## Nb₂WCo₄Cu [Pmmm]
r2SCAN results
a-axis lattice constant: 3.667 angstrom
b: 3.675 angstrom
unit-cell edge length c: 7.561 angstrom
D_calc: 10.90 g/cm^3
average nearest-neighbor distance: 2.555 angstrom
average distance between Cu and its 12 nearest neighbours: 2.680 angstrom

## rhombohedral BaBiO₃
vdW-DF-C09 results
volume per atom: 16.8 A^3/atom
measured: volume = 16.52 Å³/atom (diffraction)

## ZrNiSi [Pnma]
MS-PBEl results
N(E) within ~0.4 eV of EF: 0.442 states/eV per atom

## 3R β-CuCNS, Sb_C defect, 1 in 8
LDA results
cell spin magnetic moment: 0.914 μ_B
maximum local spin moment: 0.179 μ_B

## KYO₂ [P6₃/mmc], (112̄0) surface, 3.4 Å film
LDA results
ionization potential (IP): 4.27 eV

## Pb₅SnS₃Se₃ [P3m1], N_S defect (site 1 of 3), 1 in 9
rev-vdW-DF2 results
remark: doubtful
cell spin magnetic moment: 0.423 μ_B
maximum local spin moment: 0.042 μ_B

## YGeS [I4/mmm], Si_Ge defect, 1 in 10
PET-MAD-S 1.6 (machine-learned potential) results
substitutional energy: 0.18 eV

## LaRu₂Ga₂ [I4/mmm], Au_Ru defect, 1 in 10
BEEF-vdW results
remark: doubtful: it includes the strain energy of another functional's geometry
substitutional energy: -0.79 eV

## Mg2AuAg [Fm-3m], (110) surface, 11.5 Å film
PBEsol results
surface energy: 0.98 J m-2

## Pb4Se3Te [Cmmm], neutral Pb interstitial, 32-atom cell, from the pure elements
PBEsol results
ΔEf: 2.46 eV

## In₃O₄ [I4₁/amd], Sn_In defect (4-fold site), 1 in 12
r2SCAN results
N(E) within ~0.4 eV of EF: 0.121 states/eV per atom

## Sr₂HfZrSb₄ [P2/m]
r2SCAN results
remark: doubtful
N(E) within ~0.4 eV of EF: 0.192 states/eV per atom

## In₂AlGa₃N₆ [Pm]
PBEsol results
harmonic average of the effective mass of holes over crystal directions: 0.876 m0
mixing energy relative to InGa₂N₃ and InAl₂N₃ in the Pmn21 structure: -2.787 meV/atom

## Ta₄Mn₅Al [P4/mmm], neutral V_Al defect, 40-atom cell, from the pure elements
SOGGA results
remark: doubtful: it includes the strain energy of another functional's geometry
ΔEf: 4.30 eV

## AgCu₂ [Cm]
HISS results
N(E) within ~0.4 eV of EF: 0.223 states/eV per atom

## BiAlO₃ [Pcca], (001) surface, 14.7 Å film
HISS+SOC results
calculated direct band gap: 3.277 eV

## InAl₄As₄Sb [Cm]
MACE-MPA-0+D3(BJ) (machine-learned potential) results
volume per atom: 24.8 A^3/atom

## SrMgZn₂ [R3̄m], (112̄0) surface, 6.9 Å film
HSE06 results
work function φ: 3.49 eV

## Ba₂RuIrGa₆ [Fm3̄m]
MS0 results
N(E) within ~0.4 eV of EF: 0.359 states/eV per atom

## Fe2Pd3Au [P4/mmm]
EAM (force field) results
volume per atom: 14.1 A^3/atom

## Cs5KH4F2 [C2/m]
PBEsol results
remark: doubtful
effective mass of electrons: 0.70 m0

## Ag₂GeSTe₂ [Cmc2₁], (100) surface, 13.0 Å film
HSE06 results
ionization potential (IP): 5.43 eV

## Y3Ge2Si2 [C2/m], (001) surface, 20.0 Å film
vdW-DF3-opt1 results
remark: doubtful: it includes the strain energy of another functional's geometry
surface energy: 1.22 J m-2

## CuCNSe [R3m]
PET-OMat-S (machine-learned potential) results
volume per atom: 20.2 A^3/atom

## MgPb₃S₃Se [Cm], (010) surface, 6.1 Å film
r2SCAN+rVV10 results
ionization potential (IP): 4.80 eV

## MgGeN₂ [I4̄2d], (110) surface, 8.3 Å film
rev-vdW-DF2 results
remark: doubtful: it includes the strain energy of another functional's geometry
surface energy: 1.97 J m-2

## Cu2NiZnTe4 [I-42m], Li substituting for Cu, 1 in 8
r2SCAN results
substitutional energy: -0.96 eV

## AgAt [F4̄3m]
PET-MAD-S 1.6 (machine-learned potential) results
volume per atom: 38.1 A^3/atom

## Zr₂CoNi₂PdGe₃ [Amm2]
HSE06 results
remark: doubtful: the cell and its end members may not have kept one structure
mixing energy relative to Zr₂CoPd₃Ge₃ and Zr₂CoNi₃Ge₃ in the Amm2 structure: -9.716 meV/atom

## Al₂PAs [I4̄2d]
MACE-MPA-0 (machine-learned potential) results
remark: without LO-TO splitting
highest phonon wavenumber at q = 0 (without LO–TO splitting): 399 1/cm

## GaAl₃As₄ [R3m], neutral Ga_Al defect (site 1 of 3), under -2% of biaxial strain in the (0001) plane ({111} on the underlying cubic axes), 32-atom cell, from the pure elements
LDA results
remark: doubtful: it includes the strain energy of another functional's geometry
ΔEf: 0.32 eV

## Zr₄GeC₂As, thin (112̄0)-oriented layer, about 8 Å thick, with Sc for the outermost Zr
r2SCAN results
work function φ: 3.23 eV